Calculated properties

r²SCAN gives AlB2-type niobium diboride (+1% uniaxial strain along [11-20]) (remark: without LO-TO splitting) a highest zone-center phonon frequency of 792 cm⁻¹. r²SCAN gives rhombohedral W3Ta2 (space group R-3m, no. 166) a resistivity times mean free path, ρλ (along c) of 13.16 10⁻¹⁶ Ω m². LDA predicts that CuMgPdSn (space group F-43m) has a volume of 15.6 Å³ per atom. r²SCAN predicts that trigonal MgBe2P2 (space group P-3m1, no. 164) has a lattice constant a of 3.644 Å, a lattice constant c of 6.197 Å, a density of 2.430 g/cm³ and a mean distance to the nearest neighbour of 2.300 Å. As measured, it has a = 3.65, c = 6.222 Å (Guinier X-ray powder diffraction).